Comparing methods with experiment: volume

C18H15Cl6NO5 (P1): calculated: r²SCAN+rVV10 11.27 Å³/atom | experiment: 11.86 Å³/atom (298 K, diffraction)
C3H4Cl2N4O4 (Cc): calculated: r²SCAN+rVV10 11.67 Å³/atom | experiment: 12.22 Å³/atom (150 K, diffraction)
spinel Fe2GeO4: calculated: DFT (PBE) 10.78 Å³/atom; PBE0 10.66 Å³/atom; DFT (PBEsol) 10.37 Å³/atom; DFT-LDA 10.06 Å³/atom; r2SCAN meta-GGA 10.53 Å³/atom | experiment: 10.63 Å³/atom (diffraction)
C5H8O3S2 (P21/c): calculated: r²SCAN+D3(BJ) 10.81 Å³/atom; PET-MAD-S 1.6+D3(BJ) (machine-learned potential) 11.1 Å³/atom; HSE06+D3 11.13 Å³/atom; r²SCAN+rVV10 10.68 Å³/atom; rVV10 10.76 Å³/atom | experiment: 11.37 Å³/atom (150 K, diffraction)
Cs2H2P2O7 (C2/c): calculated: r2SCAN meta-GGA 15.94 Å³/atom | experiment: 15.86 Å³/atom (diffraction)
BaCe2CoS5 (I4/mcm): calculated: r2SCAN meta-GGA 23.45 Å³/atom | experiment: 23.47 Å³/atom (diffraction)
C9H13Ga (P-1): calculated: r²SCAN+rVV10 9.12 Å³/atom | experiment: 9.68 Å³/atom (100 K, diffraction)
Nd2O2S (P-3m1): calculated: SevenNet-0 (machine-learned potential) 18.82 Å³/atom; HSE06 hybrid DFT 18.54 Å³/atom; DFT (PBE) 18.39 Å³/atom; r2SCAN meta-GGA 18.67 Å³/atom; DFT (PBEsol) 17.51 Å³/atom | experiment: 18.31 Å³/atom (diffraction)
NaCrSe2 (R-3m): calculated: WC 20.29 Å³/atom; DFT (PBE) 21.09 Å³/atom; DFT (PBEsol) 20.16 Å³/atom; r2SCAN meta-GGA 20.72 Å³/atom; DFT-LDA 19.36 Å³/atom | experiment: 20.34 Å³/atom (4 K, diffraction); 20.50 Å³/atom (300 K, diffraction)
KInP2O7 (P21/c): calculated: r2SCAN meta-GGA 14.34 Å³/atom | experiment: 14.16 Å³/atom (293 K, diffraction)
Tb2PtAl6Si4 (R-3m): calculated: r2SCAN meta-GGA 19.48 Å³/atom; DFT (PBE) 19.67 Å³/atom | experiment: 19.55 Å³/atom (293 K, diffraction)
CsAlH5As3O12 (Cc): calculated: r2SCAN meta-GGA 11.76 Å³/atom | experiment: 11.69 Å³/atom (293 K, diffraction)